First-principles data

Experiment gives CuAlTe2 (I-42d) a = 5.976, c = 11.8 Å (chalcopyrite, 298 K). Calculations on CuAlTe2 (I-42d) with r2SCANh yield a unit-cell parameter a of 6.048 Å and a length of lattice vector c of 11.970 Å.

Calculations on galaxite (manganese aluminate) with PBEsol, at 300 K with vibrations, on the crystal relaxed again in that yield a mean atomic volume of 9.9 Å³ per atom.

Measurements on TaPd3 (I4/mmm) find a volume of 15.01 Å³/atom (diffraction). With revPBE, we obtain for D022 TaPd3 (#139) a mean atomic volume of 15.8 Å³ per atom.

Measurements on Cs3Sb2I9 (P-3m1) find a = 8.407, c = 10.399 Å (layered polymorph, 300 K, powder XRD). Calculations on cesium antimony iodide (Cs3Sb2I9) (#164) with revPBE yield a unit-cell parameter a of 8.993 Å and a length of lattice vector c of 11.246 Å.

Experiment gives Bi2Hg3S2Cl8 (C2/m) an optical gap of 3.26 eV (at an unstated temperature, by optical measurement). With r2SCAN0, we obtain for Bi2Hg3S2Cl8 (#12) (after r2SCAN+rVV10 structural relaxation) a calculated minimum direct band gap of 5.07 eV.

In the lab, Re2O7 (P212121) shows a = 5.448, b = 12.508, c = 15.196 Å (diffraction, on the paper's own axes). Calculations on Re2O7 (P212121) with optB86b-vdW yield a unit-cell parameter a of 5.454 Å, a lattice parameter b of 12.486 Å and a length of lattice vector c of 15.267 Å.

As measured, FeTiO3 (R-3) has a volume of 10.53 Å³/atom (diffraction). With AM05, we obtain for ilmenite (iron(II) titanate) a mean atomic volume of 10.1 Å³ per atom.

With B3LYP, we obtain for Ag2In2GeSe6 (#9) an enthalpy of formation of -0.49 eV atom⁻¹.

In the lab, CdCr2S4 (Fd-3m) shows an optical gap of 1.57 eV (spinel, absorption edge). Calculations on cadmium chromium sulfide thiospinel with DFT-PBE yield a calculated band gap E_g of 0.50 eV.

When Cu12Sb4S13 (I-43m) is measured, a = 10.34 Å (tetrahedrite). With PBE0, we obtain for Cu12Sb4S13 tetrahedrite a unit-cell parameter a of 10.390 Å.

When InTe (I4/mcm) is measured, the formation enthalpy is -0.369 eV/atom (298.15 K, direct synthesis in a calorimetric bomb). With revTPSS, we obtain for indium monotelluride-II an enthalpy of formation of -0.27 eV atom⁻¹.

Experimentally, KNb3O8 (Cmcm) has a = 3.799, b = 21.16, c = 8.903 Å (diffraction, on the paper's own axes). With r2SCAN+D4, we obtain for KNb3O8 (Cmcm) a unit-cell parameter a of 3.792 Å, a lattice parameter b of 21.257 Å and a length of lattice vector c of 8.927 Å.

In experiments on Ga2SnGeS6 (Fdd2), the volume is 23.79 Å³/atom (298 K, diffraction). Calculations on Ga2SnGeS6 (Fdd2) with AM05 yield a mean atomic volume of 24.4 Å³ per atom.

In the lab, CdMoTeO6 (P-421m) shows a = 5.286 Å (tetragonal). With r2SCAN+rVV10, we obtain for cadmium telluromolybdate (CdMoTeO6) (#113) a unit-cell parameter a of 5.261 Å and a length of lattice vector c of 8.991 Å.

Calculations on Cs2ZnGe3S8 (#14) (after r2SCAN+rVV10 structural relaxation) with HSE06 with spin-orbit coupling (remark: it relaxed far from the starting structure) yield a calculated minimum direct band gap of 3.27 eV.

Experimentally, ZnSb2O6 (P42/mnm) has a volume of 11.19 Å³/atom (diffraction). With revPBE, we obtain for trirutile zinc antimonate a mean atomic volume of 12.1 Å³ per atom.